Compound  Space group  Case  Functional  Remark  Mean atomic volume [Å^3/atom]  expt.
Rb2MgMnF6  P4/mmm  +1% isotropic strain within the (001) plane  PBEsol  not the ground state  14.4  -
LuNiGa5  P4/mmm  -  r2SCAN  -  16.6  -
CoGe2  C2/m  +3% isotropic strain within the (001) plane  SevenNet-0 (machine-learned potential)  -  15.0  -
Ag3CuBr8  R-3m  -  OFR2  -  24.5  -
alpha-TeVO4  P21/c  -  PBEsol  -  12.3  volume 13.41 Å³/atom (diffraction)
InSbSTe2  Cm  -  PBEsol  -  27.8  -
YZrSbO6  P-31m  -  r2SCAN  -  13.5  -
In2Al6N5As3  P3m1  -  PBEsol  -  15.5  -
C2H5N7O4  P21/c  at a pressure of 1 GPa  r2SCAN+D3(BJ)  -  8.8  C2H5N7O4 (P21/c) at ambient pressure: volume 9.37 Å³/atom (153 K, diffraction)
Au2Al  P63/mmc  -  SevenNet-l3i5 (machine-learned potential)  -  17.1  -
Ta2Re2S7Te  P3m1  -  r2SCAN+D3(BJ)  -  19.4  -
NbP2  C2/m  +3% isotropic strain within the (001) plane  optB88-vdW  -  17.0  -
Pb4ZnS4Se  R3m  -  r2SCAN  -  31.8  -
AgCuO  P21/m  -  PBEsol  -  14.7  -
GeTe  Pmma  -  LDA  -  32.0  GeTe (Fm-3m): volume 27.27 Å³/atom (diffraction)
Nb5W4Co  P4/mmm  -1.5% biaxial strain in the (100) plane  HSE06  not the ground state; doubtful  15.9  -
CsAu  Pm-3m  -  WC  -  35.7  volume 38.71 Å³/atom (diffraction)
MgSc2TiO  P4/mmm  -  r2SCAN  -  16.8  -
Zr2Ta2C3  C2/m  at a pressure of 4.5 GPa  r2SCAN  -  13.4  -
SrMg2Sb2O8  R-3  +1.5% isotropic strain within the (0001) plane  PBEsol  -  13.4  -
Sr2PtNiO6  R-3  -0.5% biaxial strain in the (11-20) plane  SevenNet-l3i5 (machine-learned potential)  -  12.7  -
Ba5SrLa2In8  I4/mmm  +2% isotropic strain within the (100) plane  HSE03  -  37.5  -
CsClF2  R-3m  -  r2SCAN  -  29.3  -
anatase-type ZrO2  -  -  LDA  -  13.7  ZrO2 (P21/c): volume 11.88 Å³/atom (diffraction)